Calculated properties

1. hexagonal Gd2O3 [P-3m1]: PET-OMat-S+D3(BJ) (machine-learned potential) mean atomic volume 14 Å^3/atom; vs experiment: Gd2O3 (Ia-3): volume 15.70 Å³/atom (diffraction)
2. Pt₃Bi₂Se₂ [#199]: SevenNet-0 (machine-learned potential) mean atomic volume 23 Å^3/atom
3. YSc₅N₆ [#47], ε_biax = +1.6% in the (001) plane: r2SCAN mean atomic volume 12 Å^3/atom
4. In₃GaTe₂Se₂ [#156], uniaxial strain ε = -0.5% along [11̄00]: LDA mean atomic volume 30 Å^3/atom
5. W₂Se₃Te [#12]: rVV10 mean atomic volume 23 Å^3/atom
6. hexagonal close-packed Pd, under 4.5 GPa: PBEsol mean atomic volume 14 Å^3/atom; vs experiment: Pd (Fm-3m) at ambient pressure: volume 14.71 Å³/atom (diffraction)
7. CdGeAs₂ [#38], ε_biax = +2% in the (001) plane: PBE mean atomic volume 27 Å^3/atom
8. In₃AlN₄ [#6], uniaxial strain ε = -1.5% along [010]: GFN1-xTB (tight binding) mean atomic volume 16 Å^3/atom
9. TiNiAl₂ [#139], uniaxial strain ε = +1.5% along [001]: MEAM (force field) (remark: doubtful: it relaxed to a cell whose proportions differ from the given one's by over 8%) mean atomic volume 15 Å^3/atom
10. Ag₃As [#25], ε_biax = -1% in the (001) plane: PBEsol mean atomic volume 17 Å^3/atom
11. Ga₅P₂As₂Sb [#160], ε_biax = -3% in the (0001) plane: PET-OMAD-S (machine-learned potential) mean atomic volume 22 Å^3/atom
12. NaInGeF6 [F-43m]: PET-MAD-S 1.6 (machine-learned potential) mean atomic volume 16 Å^3/atom
13. CaZn₂O₃ [#156]: PBE mean atomic volume 14 Å^3/atom
14. Ga₄TeSe₂S [#160]: PBE+D3(BJ) mean atomic volume 25 Å^3/atom
15. CsNa5S6 [Amm2]: PET-MAD-S 1.6 (machine-learned potential) mean atomic volume 26 Å^3/atom
16. La8Rh3Co2C12 [C2/m]: PBE mean atomic volume 17 Å^3/atom